DFT results

We ran HSE06+D3(BJ) on monoclinic ZrPtS$_{3}$Se (Cm) and found that its V/N is 20 Å³ per atom.
We ran HISS on Sr2CN2F2 (P-3m1) (+1% uniaxial strain along [1-100], other dimensions held) and found that its calculated VBM–CBM gap is 5.5 eV.
When orthorhombic CuGeO$_{3}$ (Pmma) (ε$_{biax}$ = +1% in the (001) plane) is calculated with HSE06+D3(BJ) (remark: not the ground state; without LO-TO splitting), the maximum zone-center phonon frequency (no LO-TO splitting) is 901 1/cm. As measured, unstrained CuGeO3 (orthorhombic, non-dimerized, Pmma) has a highest zone-centre phonon of 890.9 cm⁻¹ (single crystal, inelastic neutron scattering).
We ran HSE06 on trigonal NiPS (P3m1) and found that its density of states within about 0.2 eV of the Fermi energy is 0.271 states/eV per atom and its average band velocity magnitude at E$_{F}$ is 8.235 10⁵ m/s.
When orthorhombic Y$_{3}$BiO$_{4}$Se$_{2}$ (Amm2) is calculated with r2SCAN, the hole effective mass m$_{h}$* harmonically averaged over directions is 0.683 m0, the maximum zone-centre phonon frequency ω$_{max}$ of the modelled cell is 596.4 1/cm and the ΔE$_{mix}$ vs. I4/mmm Bi$_{2}$O$_{2}$Se and I4/mmm Y$_{2}$O$_{2}$Se is 3.433 meV/atom.
When orthorhombic KAlSeTe (I2$_{1}$2$_{1}$2$_{1}$) (uniaxial [010] strain of +3.6%, laterally clamped) is calculated with MACE-MPA-0 (machine-learned potential), the elastic strain energy is 5.870 meV/atom and the σ$_{uniaxial}$ (tensile > 0) is 1.532 GPa.
When tetragonal CaAg$_{3}$Ga (I4mm) is calculated with PET-OMat-S (machine-learned potential) (remark: without LO-TO splitting), the maximum zone-center phonon frequency (no LO-TO splitting) is 199 1/cm.
When tetragonal MgGdPtGe$_{2}$ (I$\bar{4}$m2) is calculated with PBEsol, the V/N is 19 Å³ per atom.